Calculated properties

## Na2NbNO6 [R32]
DFT (PBEsol) results
calculated minimum direct band gap: 2.155 eV

## HfTi2SiO8 [Pm]
GLLB-SC results
calculated electronic band gap: 3.8 eV

## MoNiSi [F-43m]
rev-vdW-DF2 results
net spin moment: 0.4 μB per atom

## CoRu2Cu [P-6m2]
PET-OMat-S (machine-learned potential) results
Voigt–Reuss–Hill shear modulus: 110.8 GPa
Hill-averaged Young's modulus: 283.0 GPa
single-crystal elastic constant C11: 391.1 GPa
single-crystal elastic constant C12: 147.3 GPa
single-crystal elastic constant C13: 115.7 GPa
single-crystal elastic constant C33: 367.6 GPa

## Hf3Si3N8 [R3]
PET-OMat-S (machine-learned potential) results
V/N: 12 Å3/atom

## RbKNb2O6 [P4/mmm], uniaxial strain ε = -0.8% along [001]
r2SCAN meta-GGA results
remark: doubtful
hole effective mass mh* harmonically averaged over directions: 1.467 m_0

## SnMoS4 [P-6m2], +1.5% biaxial strain in the (0001) plane
r²SCAN+rVV10 results
calculated electronic band gap: 0.0 eV

## Nb6WC2N5 [P3m1], biaxially strained by +1.5% in the (0001) plane
DFT (PBEsol) results
lattice parameter along the a axis: 2.991 Å
unit cell dimension c: 19.84 Å
density: 9.025 g cm⁻³
⟨dNN⟩: 2.211 Å
d_min(Nb–first shell): 2.204 Å
longest Nb–X distance (X = first-shell neighbor): 2.311 Å

## Ge3C [P3m1]
DFT (PBEsol) results
formation energy: 0.6 eV/atom

## LiBeP [P4/nmm]
DFT (PBE) results
V/N: 13 Å3/atom
lab value: volume 13.15 Å³/atom (diffraction)

## HgMnSeTe [P3m1]
DFT (PBEsol) results
calculated electronic band gap: 0.0 eV

## Na4CaCS [P-6m2], [11-20], [0001] shear strain component = +1.5%
DFT (PBEsol) results
⟨dNN⟩: 2.681 Å
d_min(C–first shell): 2.594 Å
longest C–X distance (X = first-shell neighbor): 2.594 Å

## YGdV2O6 [P4/mmm], lattice fixed to that of LaGdV2O6
HSE06 hybrid DFT results
maximum site-projected spin moment: 7.024 μB

## HfSiO4 [F-43m], biaxially strained by +1% in the (001) plane
SevenNet-l3i5 (machine-learned potential) results
lowest optical phonon frequency at Γ (imaginary shown as negative): 51.79 cm⁻¹

## ZrRuPtSi2 [I-4m2]
revPBE results
formation energy: -0.8 eV/atom

## TaAu7 [Im-3m]
MACE-MPA-0 (machine-learned potential) results
remark: doubtful: the cell is unstable against strain in DFT
single-crystal elastic constant C11: 140.7 GPa
single-crystal elastic constant C12: 151.4 GPa
single-crystal elastic constant C44: 56.13 GPa

## Cr3Au9B5 [Amm2]
DFT (PBE) results
net spin moment: 0.1 μB per atom

## tausonite (SrTiO3), biaxially strained by +2% in the (001) plane
DFT-LDA results
V/N: 12 Å3/atom
lab value: unstrained SrTiO3 (Pm-3m): volume 11.91 Å³/atom (diffraction)

## MgCdZn2O4 [Cm]
MACE-MPA-0 (machine-learned potential) results
bulk modulus B: 106 GPa

## wurtzite ZnO [P63mc], -2% uniaxial strain along [1-100]
PW91 results
remark: without LO-TO splitting
highest optical phonon frequency at Γ: 550 cm⁻¹
lab value: unstrained ZnO (P63mc): highest zone-centre phonon 551.7 cm⁻¹ (single crystal, 10 K, inelastic neutron scattering)

## GaVS4 [Cmmm], at 2.5 GPa
RPBE results
remark: doubtful
N(E) within ~0.2 eV of EF: 0.390 states/eV per atom

## Mg2SSe [P-4m2], +1.6% axial strain along [001] at fixed cross-section
SevenNet-l3i5 (machine-learned potential) results
strain-induced change in total energy: 1.234 meV atom⁻¹
uniaxial tensile stress (negative in compression): 0.991 GPa

## WPtS4 [P2/m]
r2SCAN meta-GGA results
remark: doubtful: it includes the strain energy of another functional's geometry
formation energy: -0.4 eV/atom

## Mg5HgSTe2Se3 [Cm], biaxially strained by -1.2% in the (100) plane
PET-MAD-S 1.6 (machine-learned potential) results
V/N: 28 Å3/atom

## CaMnFeBi2 [I-4m2]
DFT (PBEsol) results
V/N: 22 Å3/atom

## MoRu2Ir2Al4 [P3m1], uniaxial strain ε = +1.5% along [0001]
SCAN results
V/N: 17 Å3/atom

## Cu3GaN [Pm-3m], P = 10 GPa
PET-OMAD-S (machine-learned potential) results
V/N: 11 Å3/atom

## Ti3Ir3Ge2Si [P3]
optB88-vdW results
N(E) within ~0.2 eV of EF: 0.660 states/eV per atom

## SnCO4 [I-4], biaxially strained by +1.2% in the (001) plane
DFT (PBE) results
strain-induced change in total energy: 0.363 meV atom⁻¹
direction-averaged in-plane stress σip (positive for tension): 0.476 GPa

## L12 LaSn3
DFT (PBEsol) results
remark: without LO-TO splitting
highest optical phonon frequency at Γ: 148 cm⁻¹

## W2MoO9 [Cmmm], biaxially strained by +4.5% in the (001) plane
DFT (PBEsol) results
V/N: 16 Å3/atom

## SiCO4 [Cmmm]
GW (G0W0 from PBE) results
calculated electronic band gap: 3.8 eV